## intermetallic La$_4$YAcIn$_2$ in I4/mmm, tetragonal
PBEsol results
density: 7.36 g/cm^3
total density of states (TDOS) at E$_F$: 1.35 per eV per atom

## intermetallic CaPdBi in F-43m, cubic
PBE results
enthalpy of formation: -0.7 eV per atom

## fluorite-type copper dialuminide
r²SCAN results
middle principal plasma frequency normalised by the highest: 1

## Heusler LuNi2Sn in Fm-3m
r²SCAN+rVV10 results
V/N: 16 Å³/atom
experimental value: volume 15.97 Å³/atom (diffraction)

## CaLaO$_2$I in Cmcm, orthorhombic
HSE06 results
V/N: 23 Å³/atom

## intermetallic Li$_2$Cd$_3$ in P4/mbm, tetragonal
r²SCAN, for the best-conducting or the mean polarisation results
lowest plasmon energy (best-conducting or mean polarization): 8.46 eV

## BN (boron nitride) in Amm2, orthorhombic
r²SCAN+D4 results
density: 2.60 g/cm^3
decomposition energy (negative if stable): 155 meV atom⁻¹
experimental value: BN (cubic, F-43m): density 3.48 g/cm³ (theoretical full density)

## intermetallic CsAu$_3$Cd$_4$ in P4/mmm, tetragonal
r²SCAN+rVV10 results
calculated bandgap energy: 0.0 eV

## intermetallic Pd$_3$Tl$_2$Bi in P6/mmm, hexagonal
r²SCAN+rVV10, from the Fermi surface results
mean free-carrier plasma frequency ω$_{pl}$: 5.44 eV

## Ca(SCN)$_2$ (calcium thiocyanate) in C2/c, monoclinic, gap: own, wavelength: 589, thickness: 500
r²SCAN results
birefringence Δn at 589 nm: 0.660
Abbe value: 16.2

## Ga$_3$SbO$_7$ in R-3c, rhombohedral
r²SCAN results
V/N: 11 Å³/atom

## cesium palladium gold hydride (Cs$_6$PdAu$_4$H$_{18}$) in I-42m, tetragonal
r²SCAN+rVV10 results
total magnetic moment per atom: 0.0 Bohr magnetons per atom

## shandite-type Pd$_3$Tl$_2$S$_2$
r²SCAN+rVV10 results
plasma energy (minimum over polarisation directions): 2.85 eV

## PrPdP in P63/mmc
PBEsol, Reuss's bound at 300 K results
B$_R$ (300 K, PBEsol): 111 GPa

## Tl$_2$P$_2$S$_6$ in Immm, orthorhombic
G0W0 from r²SCAN (with r²SCAN's spin-orbit coupling added) results
calculated G0W0+SOC direct band gap: 3.01 eV
lowest direct bandgap relative to the fundamental bandgap (one-shot GW with spin-orbit interaction): 0.00 eV

## beryllium gallium telluride (BeGa$_2$Te$_4$) in I-4, tetragonal
r²SCAN results
ε$_∞$: 8.98